DFT-r2SCAN run on In3GaTe4 (I422, No. 97), pressure: 1.5 GPa finished: lattice constant a = 8.280 Å, lattice constant c = 7.103 Å, density = 6.305 g/cm³, mean distance to the nearest neighbour = 2.990 Å, shortest distance from Ga to its first shell of neighbours = 3.503 Å, longest distance from Ga to its first shell of neighbours = 3.551 Å
DFT-PBE run on tetragonal perovskite BaTiO3, under biaxial strain of +1.5% in the (001) plane finished: lattice constant a = 4.056 Å, lattice constant c = 4.128 Å, density = 5.702 g/cm³, mean distance to the nearest neighbour = 2.109 Å, shortest distance from Ti to its first shell of neighbours = 1.823 Å, longest distance from Ti to its first shell of neighbours = 2.035 Å; vs lab value: unstrained BaTiO3 (P4mm): a = 3.996, c = 4.029 Å (powder XRD); unstrained BaTiO3 (perovskite, P4mm): density 6.02 g/cm³
DFT-PBEsol run on WMoSe4, 2D sheet finished: lattice constant a = 3.267 Å, lattice constant b = 5.660 Å, mean distance to the nearest neighbour = 2.517 Å, height between the outermost atoms = 3.338 Å, shortest distance from W to its first shell of neighbours = 2.517 Å, longest distance from W to its first shell of neighbours = 2.522 Å
DFT-PBE run on Cu3Ag3Sn2 (P4mm, No. 99), pressure: 10 GPa finished: lattice constant a = 3.250 Å, lattice constant c = 12.01 Å, density = 9.839 g/cm³, mean distance to the nearest neighbour = 2.706 Å